HSE06 run on orthorhombic sodium metatantalate (Pnma) finished: volume = 11.8 Å³/atom [measured: volume 11.74 Å³/atom (diffraction)]
r2SCAN run on Ag2MgSnS4 (P-42m) finished: volume = 23.9 Å³/atom